Simulation summary

At the DFT-PBE level, a neutral Al vacancy (site 1 of 2) in Ga2AlP3 (P3m1) (36-atom cell) (remark: doubtful) shows a total spin magnetic moment of the cell of 0.120 μB and a largest atomic spin magnetic moment of 0.017 μB. According to DFT (r2SCAN), an InBNSb(11-20) slab (R3m, rhombohedral) (9.0 Å slab) has a work function of 4.50 eV. According to PET-OMat-S (machine-learned potential), the point defect P(Si) (next to 4 Si) in GeSi₂ (P3m1, trigonal) (substitution level 1/16) has a substitutional energy of 0.18 eV. According to MACE-MPA-0 (machine-learned potential), HfZrO4 (Pmmn) has a formation energy of -3.59 eV per atom. According to PET-OMat-S (machine-learned potential), CrSn₂ (P6₂22, hexagonal) has a bulk modulus K of 72 GPa. At the DFT-PBE level, the neutral point defect Va(N) (site 2 of 8) in ordered Ge₀.₅Si₂.₅N₄ (Pm, monoclinic) (28-atom simulation cell) (remark: doubtful) shows a total spin magnetic moment of the cell of 0.956 μB. According to DFT (r2SCAN), the neutral point defect Va(Sb) (site 2 of 5) in ordered Ga₀.₄Al₀.₆Sb (Cm, monoclinic) (pure-element reservoirs, 30-atom supercell) has a defect formation energy of 3.92 eV. According to DFT-PBEsol, a KLiAu₂S₂(010) slab (Amm2, orthorhombic) (11.7 Å slab) (remark: doubtful: it includes the strain energy of another functional's geometry) has a specific surface energy of 0.05 J/m². According to DFT (LDA), the neutral point defect Va(Sb) (5-fold site) in Sb₂SSeI₂ (Pmn2₁, orthorhombic) (24-atom simulation cell) has a calculated largest energy gap near the Fermi level of 0.622 eV and a calculated energy separation between the highest filled and lowest empty states of 0.000 eV. At the DFT (r2SCAN) level, Y2ScAlN4 (Cm) (remark: doubtful: it includes the strain energy of another functional's geometry) shows a formation energy of -1.64 eV per atom. According to MS2, Sr₃Ca₄ (Cm, monoclinic) has a density of states within about 0.4 eV of the Fermi energy of 0.976 states/eV per atom. According to DFT-PBE, a neutral Al interstitial in SrAl2Si2 (P-3m1) (30-atom cell, from the pure elements) (remark: doubtful: it includes the strain energy of another functional's geometry) has a defect formation energy of 1.25 eV. At the PBE+D3(BJ) level, YBiI₆ (R3, rhombohedral) shows a formation energy of -1.27 eV per atom. Experiment gives bulk TaNO (C2/m) a band gap of 2.03 eV (powder, optical). According to DFT (r2SCAN), a TaNO(001) slab (C2/m, monoclinic) (6.4 Å slab) has a calculated electronic band gap of 2.30 eV. At the DFT-PBE level, the (100) surface of Pt2GeSi (Pmma) (4.9 Å film) (remark: doubtful) shows a density of states within about 0.2 eV of the Fermi energy of 0.171 states/eV per atom. Experimentally, SnO2 (P42/mnm) has an electron affinity of 4.8 eV. According to optB88-vdW, a SnO₂(0001) slab (P3₂21, trigonal) (10.6 Å slab) has an electron affinity (EA) of 5.75 eV. At the DFT-PBE level, a CuInTe₂(11-20) slab (P3m1, trigonal) (4.4 Å slab) shows an electron affinity (EA) of 3.76 eV. At the DFT-PBEsol level, a half-Heusler YNiBi(110) slab (11.3 Å slab) shows a work function of 3.65 eV. At the DFT (LDA) level, a sheet of InTe (P-6m2) (2 layers) shows a cleavage energy Ecl of 0.22 J/m². According to DFT-PBEsol, a PtGe₄(101) slab (P4/nbm, tetragonal) (5.7 Å slab) has a density of states within about 0.2 eV of the Fermi energy of 0.400 states/eV per atom. According to r²SCAN+D3(BJ), a nanosheet of Hf₃S₂Se₂Te₂ (C2/m, monoclinic) (2 ML) has a valence band maximum below the vacuum level of 4.97 eV. At the DFT-PBE level, the (11-20) surface of MgZn4Te5 (R3m) (6.6 Å film) shows a mean NN distance of 2.645 Å, a separation of the film's two opposite outermost atomic planes of 4.992 Å and a shortest nearest-neighbor distance of 2.611 Å. At the DFT-PBEsol level, K₆Au₂Si₃Ge₅ (Pm, monoclinic) shows a me* of 0.73 m_0. According to HSE06@PBE, Ga₂AlAsSb₂ (Imm2, orthorhombic) has a calculated minimum direct energy gap of 0.804 eV.